## La₂Al₃Sn (P6/mmm)
r2SCAN results
average volume per atom: 26.3 Å³ per atom

## ZrAl3-type Pd3In (I4/mmm)
G₀W₀@r2SCAN results
hot-electron lifetime at 2 eV (G0W0): 10.7 fs
G0W0 electron inelastic mean free path at 2 eV: 10.9 nm
G0W0 electron inelastic mean free path at 5 eV: 2.8 nm
G0W0 hole lifetime at 2 eV: 4.0 fs
hole IMFP at 2 eV (G0W0): 0.7 nm

## HfS2 (Pnma)
r2SCAN results
ion-clamped dielectric constant (r²SCAN): 11.04
measured: HfS2 (CdI2 type, P-3m1): electronic permittivity = 5.3 (in the basal plane, 298 K, infrared reflectance)

## defect chalcopyrite zinc gallium sulfide
r2SCANh results
average volume per atom: 20.9 Å³ per atom

## Y₁₀Sn₃Te₃ (P6̄2m)
r2SCAN+rVV10, harmonic results
lowest wavenumber of the cell-doubling phonons calculated with r2SCAN (negative if imaginary): 44 cm^-1
r2SCAN wavenumber of the highest optical mode at Γ excluding the non-analytical term: 211 cm^-1
min. optical phonon freq. at Γ (DFT-r2SCAN, neg. if imag.): 72 cm^-1
phonon DOS centroid (r2SCAN): 123 cm^-1
zero-point energy (r2SCAN): 22.9 meV per atom
upper bound over lower bound of the lowest forbidden phonon frequency range (DFT-r2SCAN, 1 if there is none): 1

## ordered GaSe₀.₅S₀.₅ (P3m1)
r2SCAN with independent particles and HSE06's gap results
difference in optical absorption threshold between polarizations: 0.01 eV
ion-clamped dielectric constant within the independent-particle approximation (IPA): 6.88
photovoltaic efficiency limit for an absorber thickness of 500 nm: 7.3 %
abs. coeff. (589 nm): 0.00 per μm
measured: GaSe0.5S0.5 (alloy, P63/mmc): electronic permittivity = 6.21 (single-oscillator fit of optical refractive index)

## ordered Mg₀.₅Hg₀.₅O (R3̄m)
r2SCAN results
magnetic moment: 0.00 μ_B/atom

## Ca₃ErPd₄ (P4/mmm)
r2SCAN results
shear modulus G: 28 GPa
Young modulus: 73 GPa